formula  space group  system  theory  remark  result  measured
cristobalite-type BO4P  -  +0.8% biaxial strain in the (001) plane  MACE-MPA-0+D3(BJ) (machine-learned potential)  -  elastic strain energy 0.299 meV atom⁻¹; mean in-plane stress σ_∥ (positive = tensile) 0.562 GPa  -
AgCuSe  #129  +1% uniaxial strain along [110]  DFT (PBEsol)  -  mean atomic volume 16.9 A^3/atom  unstrained AgCuSe (Pmmn): volume 17.57 Å³/atom (diffraction)
InO6TlV2  #146  -  DFT (PBE)  -  mean atomic volume 24.8 A^3/atom  -
TiBiFe2O6  R3  -  DFT (PBE)  -  E_f -1.65 eV per atom  -
La2MnO6Si  #2  -  SevenNet-l3i5 (machine-learned potential)  not the ground state  lowest zone-center optical phonon frequency (negative if imaginary) 80.12 cm^-1  -
ScGaAl2N4  P-42m  at 15 GPa  HSE06 hybrid DFT  -  calculated E_g^dir 4.941 eV  -
Bi2RuTiO6  R3  -  DFT-LDA  -  mean atomic volume 11.7 A^3/atom  -
gamma-N5P3  -  -  DFT (PBEsol)  -  cell length a 2.618 angstrom; lattice parameter b 12.91 angstrom; unit cell dimension c 4.410 angstrom; density ρ 3.630 g/cm3; ⟨d_NN⟩ 1.667 angstrom; minimum first-shell coordination distance d_min of P 1.581 angstrom  a = 2.617 Å (powder, synchrotron XRD, on the paper's own axes), density 3.65 g/cm³ (γ)